With GGA-PBEsol, we obtain for Bi2GaTl (P4/mmm) (on the lattice of TlInBi2) an avg. NN distance rNN of 3.386 Å and an average distance from the Ga site to its 12 nearest neighbors of 3.457 Å. Calculations on BeHgS2 (P4/mmm) with GGA-PBEsol yield a mean atomic volume of 17.2 Å3/atom. Calculations on NbMoN2 (P-3m1) (+4.5% shear strain between [1-100] and [0001]) with WC yield a DOS within ~0.2 eV of EF of 0.392 states/eV per atom. With PET-MAD-S 1.6 (machine-learned potential), we obtain for PtCo3Ge2Si2 (Pm) (at 6 GPa) a mean atomic volume of 12.6 Å3/atom. With rSCAN, we obtain for GaScAs2 (P3m1) an effective mass of electrons of 0.80 m_e. Calculations on Sn2SiGeO8 (Cmmm) (at 8 GPa) with r²SCAN yield a calculated bandgap energy of 2.57 eV. In experiments on Ca3GeO (Pm-3m), the volume is 21.14 Å³/atom (diffraction). With SevenNet-0 (machine-learned potential), we obtain for cubic antiperovskite Ca3GeO (Pm-3m) a mean atomic volume of 21.3 Å3/atom. With TPSS, we obtain for h-boron nitride (P6_3/mmc) (-1% biaxial strain in the (0001) plane) (remark: doubtful) a reciprocal of the direction-averaged inverse hole effective mass of 1.123 m_e. As measured, unstrained SrVO3 (Pm-3m) has a volume of 11.33 Å³/atom (diffraction). Calculations on cubic SrVO3 (Pm-3m) (-1.2% biaxial strain in the (110) plane) with GGA-PBEsol yield a mean atomic volume of 10.9 Å3/atom. Calculations on a two-dimensional structure of Sb2SeTe2 (+1.2% biaxial strain in its plane) with HSE06@PBE yield a calculated minimum vertical band gap of 1.167 eV. Calculations on Zn2SrSb2 (P-3m1) (at 8 GPa) with DFT-LDA (remark: doubtful) yield a DOS within ~0.2 eV of EF of 0.048 states/eV per atom. With PET-OMAD-S (machine-learned potential), we obtain for Ge2STe (R-3m) a G_VRH of 41.50 GPa, a Young's modulus E in the Hill approximation of 101.7 GPa, an elastic stiffness constant C11 of 112.8 GPa, an elastic stiffness constant C12 of 35.95 GPa, an elastic stiffness constant C13 of 38.25 GPa and an elastic stiffness constant C33 of 103.5 GPa. Experimentally, TmVO4 (I41/amd) has a volume of 12.66 Å³/atom (diffraction). Calculations on zircon-type thulium vanadate with PET-OMat-S (machine-learned potential) yield a mean atomic volume of 13.3 Å3/atom. Calculations on Zn11Cd (Pmm2) (-0.5% biaxial strain in the (100) plane) with GGA-PBE yield a longest Cd–neighbour distance in the first coordination sphere of 2.971 Å. Calculations on CuNi6Co (P4/mmm) (+1.6% uniaxial strain along [001]) with optB88-vdW yield a DOS within ~0.2 eV of EF of 1.179 states/eV per atom, a spin polarization near the Fermi level of -71.57 % and a maximum local spin moment of 1.674 μB. Calculations on NaK3S2O8 (P-3m1) (+2.4% biaxial strain in the (10-10) plane) with optB88-vdW (remark: doubtful) yield a reciprocal of the direction-averaged inverse hole effective mass of 4.103 m_e. Experiment gives unstrained Nb5N6 (P63/mcm) a = 5.193, c = 10.38 Å (diffraction). With GGA-PBEsol, we obtain for Nb5N6 (P63/mcm) (+2.4% uniaxial strain along [11-20]) a c-axis length of 10.26 Å, a theoretical density of 7.517 g/cc, an avg. NN distance rNN of 2.135 Å, a shortest bond length from Nb to its first coordination sphere of 2.119 Å, a longest Nb–neighbour distance in the first coordination sphere of 2.200 Å and a mean ε_trans of -0.582 %. With GGA-PBE, we obtain for Ni3CoSi4 (Pm) a DOS within ~0.2 eV of EF of 0.303 states/eV per atom. Calculations on TiMoN2 (P-6m2) (at 3 GPa) with GGA-PBEsol yield a mean atomic volume of 9.6 Å3/atom. Calculations on Sn3Ge3N8 (R3) with SevenNet-0 (machine-learned potential) yield a mean atomic volume of 13.6 Å3/atom. With GGA-PBEsol, we obtain for GaInTe2 (I222) (+1.2% biaxial strain in the (001) plane) a mean atomic volume of 28.6 Å3/atom. Experiment gives unstrained SiO2 (P6222) a volume of 13.23 Å³/atom (diffraction). Calculations on SiO2 (silicon dioxide) (P6_222) (+1% biaxial strain in the (11-20) plane) with BKS (force field) yield a mean atomic volume of 13.9 Å3/atom. Calculations on a two-dimensional structure of BiSbSeTe2 (+1% biaxial strain in its plane) with GGA-PBE yield a CBM depth below vacuum of 4.63 eV. Calculations on SbFeO3 (R3m) (-1.5% uniaxial strain along [0001]) with GGA-PBE yield a mean atomic volume of 13.3 Å3/atom.